Simulation summary

## AlBNP (No. 156), biaxially strained by -1% in the (0001) plane
HSE06@PBE results
computed band-gap energy: 1.98 eV

## HfTiSi₂O₈ (No. 119), biaxially strained by -1.2% in the (001) plane
rSCAN results
computed band-gap energy: 2.93 eV

## MgZn₃Te₄ (No. 38)
PBE+D3(BJ) results
computed band-gap energy: 1.27 eV
lab value: MgZn3Te4 (alloy, F-43m): band gap = 2.4 eV (UV-vis-NIR transmittance)

## Hf2CSi (Pmmn), at 3 GPa
TPSS results
computed band-gap energy: 0.00 eV

## InGa₃O₆ (No. 146), biaxially strained by +2% in the (0001) plane
HSE06@PBE results
computed band-gap energy: 3.70 eV
lab value: In0.5Ga1.5O3 (alloy, monoclinic beta-Ga2O3 type (dominant), C2/m): band gap = 4.55 eV (film)

## InLiO (No. 12), P = 4 GPa
SCAN results
computed band-gap energy: 0.00 eV

## MgCd₂O₃ (No. 156)
r2SCANh results
computed band-gap energy: 1.38 eV

## Ag₂Hg₃Cl₄Br (No. 160)
DFT (PBE) results
computed band-gap energy: 0.00 eV

## rhombohedral double perovskite Ba₂BiTaO₆, biaxially strained by +0.8% in the (101̄0) plane
r2SCAN meta-GGA results
remark: doubtful: the cells may differ in a second way, such as a distortion that only some of them made, so their differences needn't come from the stated change
computed band-gap energy: 2.76 eV
lab value: Ba2BiTaO6 (R-3): band gap = 3.2 eV (film, 40 nm, optical absorption)

## CdZnTe₂ (No. 115), biaxially strained by +2.4% in the (110) plane
r2SCAN meta-GGA results
computed band-gap energy: 1.16 eV

## CdZnSe₂ (No. 160)
PW91 results
computed band-gap energy: 0.70 eV
lab value: CdZnSe2 (alloy, F-43m): band gap = 2.1 eV (experimental value quoted from Adachi's 2009 compilation)

## SrMnAsBi (No. 139)
DFT (PBE) results
computed band-gap energy: 0.00 eV

## BaPbZr₂O₆ (No. 25), ε_[010] = +0.5%, uniaxial
HSE06@PBE results
computed band-gap energy: 4.92 eV

## In₂AlSb₂As (No. 156), biaxially strained by -1.2% in the (0001) plane
WC results
computed band-gap energy: 0.00 eV

## Ga₅AlN₆ (No. 8)
PBEsol+D3(BJ) results
computed band-gap energy: 2.09 eV

## BaBiO₂Br (No. 107), ε_[110] = +1%, uniaxial
HSE06@PBE results
computed band-gap energy: 2.87 eV

## TaNb₃V₂N₆ (No. 156), biaxially strained by +1.5% in the (0001) plane
LDA (VWN) results
computed band-gap energy: 0.00 eV

## BeZn₃Te₄ (No. 8), ordering with Cm symmetry, 46% of pairs unlike
DFT (PBE) results
computed band-gap energy: 1.63 eV

## tsumoite (BiTe), biaxially strained by -1.2% in the (0001) plane
LDA (VWN) results
computed band-gap energy: 0.00 eV

## HfZrO₄ (No. 115), ε_[001] = -3%, uniaxial
GW (G₀W₀@LDA) results
computed band-gap energy: 5.74 eV

## CdHgBr₂I₂ (No. 115)
B3LYP results
computed band-gap energy: 2.46 eV

## Si₅C₄Ge (No. 8), sheared by +4.5% between the [100] and [010] axes
GFN1-xTB (tight binding) results
remark: doubtful: so small a gap may close between the k-points
computed band-gap energy: 0.07 eV

## KLaHf₂O₆ (No. 38)
DFT (PBEsol) results
computed band-gap energy: 3.52 eV

## ZnHgBr₄, freestanding sheet
HSE06@PBE results
computed band-gap energy: 3.19 eV